Task: estimate the GGA-PBE result for Er3MnC4 in Immm.
Answer: formation energy per atom -0.27 eV per atom

Q: What does GGA-PBE give for Ag2CdMnCl6 in R3 (remark: doubtful: it includes the strain energy of another functional's geometry)?
A: The formation energy per atom is -0.83 eV per atom.

Q: What does GGA-PBEsol give for CrW7N8 in P3m1, #156?
A: The density of states within about 0.4 eV of the Fermi energy is 0.418 states/eV per atom.

Q: What does GGA-PBE give for ScYN2 in R-3m, #166?
A: The ΔE vs. Cm order is -6.347 meV atom⁻¹.

Q: What does RPBE give for CuNiCo3 in R3m, #160 (+1.6% strain applied along the [0001] axis)?
A: The density of states within about 0.2 eV of the Fermi energy is 0.911 states/eV per atom, the spin polarization P close to the Fermi level is -65.60 % and the maximum local spin moment is 1.645 Bohr magnetons.

Task: estimate the PBE+D3(BJ) result for Sc2Cl3Br3 in R3, #146.
Answer: formation energy per atom -2.12 eV per atom

Task: estimate the HSE result for LaGdO2S in P3m1.
Answer: calculated energy band gap 4.24 eV

Task: estimate the HSE06@PBE result for a sheet of Ge2SSe (+1% biaxial strain in its plane).
Answer: electron affinity 3.11 eV

Task: estimate the GGA-PBE result for ScAlO3 in C2/m (-3% uniaxial strain along [010]).
Answer: a-axis lattice constant 11.12 Å, unit-cell parameter b 2.932 Å, c-axis lattice parameter 6.644 Å, mass per unit volume 3.805 g/cm³, average nearest-neighbor distance ⟨dNN⟩ 1.916 Å and shortest O–X distance (X in the first shell) 1.816 Å
As measured, unstrained ScAlO3 (perovskite, Pnma) has a density of 4.28 g/cm³.

Task: estimate the GGA-PBEsol result for B2 ZnAu.
Answer: K0 143 GPa
When it is measured, the bulk modulus is 138.4 GPa (single crystal, from measured elastic constants).

Q: What does PBE+U give for MnCuLiF4 in Imma, #74?
A: The calculated E_CBM − E_VBM over the mesh k-points only (may exceed the true Eg, taken as 0 if below 0.1 eV) is 1.26 eV.

Task: estimate the GW (G₀W₀@PBE) result for cubic calcium difluoride (-1% strain applied along the [001] axis).
Answer: calculated minimum direct band gap 10.68 eV
When unstrained CaF2 (Fm-3m) is measured, the smallest direct gap is 12.1 eV (far-UV reflectance).